{"formula": "monoclinic InScSi2O7", "sg": "C2, No. 5", "case": "N-for-O substitution (site 3 of 4), doped with 14.3% nitrogen", "xc": "B3LYP", "remark": "doubtful", "calculated widest gap near the Fermi level [eV]": 2.734}
{"formula": "HgZnS2", "sg": "R3m", "xc": "HSE06", "calculated widest gap near the Fermi level [eV]": 1.287, "calculated gap between filled and empty levels [eV]": 1.287}
{"formula": "trigonal Zn2Cd2S3Se", "sg": "P3m1, No. 156", "xc": "HSE06@PBE", "calculated widest gap near the Fermi level [eV]": 1.746, "calculated gap between filled and empty levels [eV]": 1.746}
{"formula": "cristobalite-like BPO4", "case": "neutral O interstitial, 48 atoms per supercell", "xc": "PBE0@PBE", "calculated widest gap near the Fermi level [eV]": 8.269, "calculated gap between filled and empty levels [eV]": 8.269}
{"formula": "Li3NbS4", "sg": "P-43m", "case": "Cu substituting for Li, 1 in 12", "xc": "optB88-vdW", "calculated widest gap near the Fermi level [eV]": 2.186, "calculated gap between filled and empty levels [eV]": 2.186}
{"formula": "trigonal AlCuNCl", "sg": "P3m1, No. 156", "case": "Zn-for-Al substitution, doped with 11.1% zinc", "xc": "PBE", "calculated widest gap near the Fermi level [eV]": 1.881, "calculated gap between filled and empty levels [eV]": 0.000}
{"formula": "rhombohedral ordered Mg0.5Zn0.5O", "sg": "R-3m, No. 166", "experiment": "Mg0.5Zn0.5O (alloy, P63mc): band gap 4.5 eV (film)", "xc": "HSE06", "calculated widest gap near the Fermi level [eV]": 4.416, "calculated gap between filled and empty levels [eV]": 4.416}
{"formula": "monoclinic In7P5As2", "sg": "Cm, No. 8", "case": "neutral P-on-As antisite defect, 28 atoms per supercell", "xc": "RPBE", "calculated widest gap near the Fermi level [eV]": 0.600, "calculated gap between filled and empty levels [eV]": 0.600}
{"formula": "zinc-blende AlP", "case": "neutral Cu at an interstitial site, 54 atoms per supercell", "experiment": "undoped AlP (F-43m): band gap 2.49 eV (300 K, indirect)", "xc": "PBEsol", "calculated widest gap near the Fermi level [eV]": 1.381, "calculated gap between filled and empty levels [eV]": 0.000}
{"formula": "tetragonal lead aluminum niobium oxide Pb2AlNbO6", "sg": "P4/mmm, No. 123", "xc": "PBEsol", "calculated widest gap near the Fermi level [eV]": 0.811, "calculated gap between filled and empty levels [eV]": 0.811}
{"formula": "P", "case": "Sb at a substitutional site in a sheet, in-plane strain ε_xx = ε_yy = +0.8%, 3.12% Sb", "xc": "HSE06", "calculated widest gap near the Fermi level [eV]": 1.639, "calculated gap between filled and empty levels [eV]": 1.639}
{"formula": "trigonal MoWSSe3", "sg": "P3m1, No. 156", "xc": "HSE06", "calculated widest gap near the Fermi level [eV]": 1.272, "calculated gap between filled and empty levels [eV]": 1.272}